Computed values

Crystal	Space group	Case	Method	Remark	Result	lab value
Rh7Al	Fm-3m	-	HSE06	-	average DOS within approximately ±0.2 eV of the Fermi level 0.446 states/eV per atom	-
tetragonal FeCo2Ga3	P4/mmm, No. 123	biaxial ε∥ = +1%, (001) plane	r2SCAN	doubtful: the average over energy may be far from the value at the Fermi level itself, and can even change the other way	average DOS within approximately ±0.2 eV of the Fermi level 0.664 states/eV per atom	-
B20 MnGe	-	+3% [001] uniaxial strain	r2SCAN	-	average DOS within approximately ±0.2 eV of the Fermi level 0.440 states/eV per atom; near-EF spin polarization -11.89 %; maximum local spin moment 2.586 Bohr magnetons	MnGe (P213): ordered moment 1.81 μB (for Mn, in a model of a helix of constant moment, at 1.8 K, by neutron diffraction, on a powder)
TiNbN2	P4/mmm	-1.6% biaxial strain in the (001) plane	HSE06	-	average DOS within approximately ±0.2 eV of the Fermi level 0.312 states/eV per atom; mean Fermi velocity ⟨vF⟩ 11.30 10⁵ m/s; direction-averaged in-plane stress σip (positive for tension) -14.89 GPa	-
tetragonal NiFe	P42/mmc, No. 131	input space group Pmmm, No. 47	r2SCAN	-	average DOS within approximately ±0.2 eV of the Fermi level 0.549 states/eV per atom; near-EF spin polarization -49.85 %; maximum local spin moment 3.022 Bohr magnetons; E − E(P42/mmc) -1.32 meV/atom	Fe0.5Ni0.5 (alloy, Fm-3m): ordered moment 2.6 μB (for Fe, neutron diffraction and magnetometry)
orthorhombic TaRhCoPt	Pmmm, No. 47	-	r2SCAN-L	-	average DOS within approximately ±0.2 eV of the Fermi level 0.329 states/eV per atom; mean Fermi velocity ⟨vF⟩ 3.954 10⁵ m/s; near-EF spin polarization -65.39 %; maximum local spin moment 0.909 Bohr magnetons	-
tetragonal Cd2PbS3	I4/mmm, No. 139	same cell size and shape as Cd2HgS3	vdW-DF-C09	-	average DOS within approximately ±0.2 eV of the Fermi level 0.092 states/eV per atom	-
monoclinic SnMo2S4Te2	Cm, No. 8	-	LDA	-	average DOS within approximately ±0.2 eV of the Fermi level 0.216 states/eV per atom	-
UPdZn	P-62m	-	PBEsol	not the ground state	average DOS within approximately ±0.2 eV of the Fermi level 1.659 states/eV per atom; near-EF spin polarization 49.12 %; maximum local spin moment 1.815 Bohr magnetons	-
AgCu3Al6	P3m1	-	HSEsol	-	average DOS within approximately ±0.2 eV of the Fermi level 0.203 states/eV per atom	-
trigonal IrNiCuAl2	P3m1, No. 156	P = 3 GPa	r2SCAN	-	average DOS within approximately ±0.2 eV of the Fermi level 0.428 states/eV per atom	-
orthorhombic CdSnSSe	Pmm2, No. 25	P = 4 GPa	r2SCAN+rVV10	-	average DOS within approximately ±0.2 eV of the Fermi level 0.205 states/eV per atom	-
hexagonal SrCd3Al2	P6/mmm, No. 191	-	PBEsol+D3(BJ)	-	average DOS within approximately ±0.2 eV of the Fermi level 0.334 states/eV per atom	-
tetragonal MnFe5Tl4	P4/mmm, No. 123	-	HSE06	doubtful: the cell isn't fully relaxed	average DOS within approximately ±0.2 eV of the Fermi level 0.432 states/eV per atom; near-EF spin polarization -26.17 %; maximum local spin moment 3.950 Bohr magnetons	-
orthorhombic V2Al	Cmcm, No. 63	-	PBEsol	-	average DOS within approximately ±0.2 eV of the Fermi level 0.895 states/eV per atom	-
tetragonal Mg3NbAu4	P4/mmm, No. 123	biaxial ε∥ = -1%, (001) plane	MS-PBEl	doubtful: the k-mesh, or the interpolation on it, may be too coarse	average DOS within approximately ±0.2 eV of the Fermi level 0.405 states/eV per atom	-